Computed values

When TiW in Cmmm, #65 ((001) plane strained biaxially by +2%) is calculated with PBE, the volume is 16.3 Å³/atom.
We ran r2SCAN on NiSnO3 in R3c and found that its volume is 11.0 Å³/atom.
When PdCoPt3Ni3 in Pmm2, #25 is calculated with PET-OMat-S (machine-learned potential), the volume is 13.4 Å³/atom.
When Ga3Al3Sb3Bi2As in Cm, #8 is calculated with PBE, the volume is 29.9 Å³/atom.
When Al4P2AsSb in Pm, #6 is calculated with PBE, the volume is 23.7 Å³/atom.
When AlB3As4 in Imm2, #44 (pressure: 1.5 GPa) is calculated with r2SCAN+D3(BJ), the volume is 15.5 Å³/atom.
We ran PBEsol on In2B3As2Sb3 in Cm, #8 and found that its volume is 20.3 Å³/atom.
We ran PET-OMat-S (machine-learned potential) on CuAu-I ordered InGaAs2 and found that its volume is 26.7 Å³/atom.
We ran PET-OMat-S (machine-learned potential) on Ta3Ru8Al in R3m, #160 and found that its volume is 15.5 Å³/atom.
We ran SevenNet-l3i5 (machine-learned potential) on Ni2AuIn3 in Cccm, #66 (pressure: 2.5 GPa) and found that its volume is 19.0 Å³/atom.
We ran r2SCAN on Ta3Nb5N8 in P3m1, #156 ((0001) plane strained biaxially by -3%) and found that its volume is 10.3 Å³/atom.
We ran PBE+D3(BJ) on Mo2Se3Te in P3m1, #156 (ordered P3m1 structure with 24% unlike-atom pairs) and found that its volume is 20.7 Å³/atom.
When Ba3Cd2Sb4 in C2/m, #12 is calculated with PBE, the volume is 36.0 Å³/atom. Measurements on it find a volume of 34.31 Å³/atom (120 K, diffraction).
We ran WC on MgZn3O4 in Amm2, #38 and found that its volume is 12.4 Å³/atom.
We ran r2SCAN+rVV10 on Ti2CSe2 in I4/mmm, #139 and found that its volume is 19.4 Å³/atom.
When MnPtTe2 in P-3m1 (+1.5% uniaxial strain along [11-20]) is calculated with PBE, the volume is 22.2 Å³/atom.
We ran SevenNet-l3i5 (machine-learned potential) on Hf2Pb3C3Sn2 in R3m, #160 and found that its volume is 21.6 Å³/atom.
We ran PET-OMat-S (machine-learned potential) on MnFe5 in P2/m and found that its volume is 11.2 Å³/atom.
When Mo4AlS8 in F-43m, #216 is calculated with PBEsol, the volume is 17.4 Å³/atom. Experimentally, Mo4AlS8 (F-43m) has a volume of 17.65 Å³/atom (diffraction).
When WBiBr in P-6m2, #187 is calculated with PBE+D3(BJ), the volume is 22.6 Å³/atom.
When CuPt-ordered Ga2PAs is calculated with LDA, the volume is 20.8 Å³/atom.
When rock salt CaO in Fm-3m, #225 (pressure: 4 GPa) is calculated with rigid-ion Morse (force field), the volume is 13.2 Å³/atom. Measurements on CaO (Fm-3m) at ambient pressure find a volume of 13.92 Å³/atom (298 K, diffraction).
We ran PBEsol on FeCoPtNi in Pmmm, #47 and found that its volume is 11.9 Å³/atom.
When CoNiF4 in I4/mcm, #140 is calculated with PBE+U, the volume is 10.8 Å³/atom.